Computed values

Formula	Symmetry	System	Method	Resistivity ρ at 300 K [μΩ-cm]	measured
V2CGe	P63/mmc, hexagonal	strained +1.12% in shear between [1-100] and [11-20]	DFT (r2SCAN)	29	unstrained V2CGe (P63/mmc): resistivity 21 μΩ cm (295 K)
SrMgZnAl2	I-4m2, tetragonal	-	DFT (r2SCAN)	15	-
YRhPtPd	Pmmm	on the lattice of ScRhPtPd	DFT (r2SCAN)	14	-
HfRuIr6	P4/mmm	-	DFT (r2SCAN)	16	-
fcc Pd	-	under biaxial strain of +1.6% in the (110) plane, other dimensions fixed	DFT (r2SCAN)	11	unstrained Pd (fcc, Fm-3m): resistivity 10.5 μΩ cm (273 K, conductivity)
HfYB4	Pmmm, orthorhombic	-	DFT (PBEsol)	10	-
BaYAu2	P4/mmm, tetragonal	-	DFT (r2SCAN)	31	-
SrAu2PdGe	Imm2, orthorhombic	-	DFT (r2SCAN)	32	-
BaNiZnAs2	I-4m2	-	DFT (r2SCAN)	56	-
Zr3AlC2N2	P3m1	-	DFT (PBEsol)	51	-
Zr2Mo3N5	P-6m2, hexagonal	-	DFT (PBEsol)	43	-
fluorite-type PtGa2	-	+2% [001] uniaxial strain, lateral dimensions fixed	DFT (r2SCAN)	11	unstrained PtGa2 (Fm-3m): resistivity 19.05 μΩ cm (single crystal, 293 K, four-probe)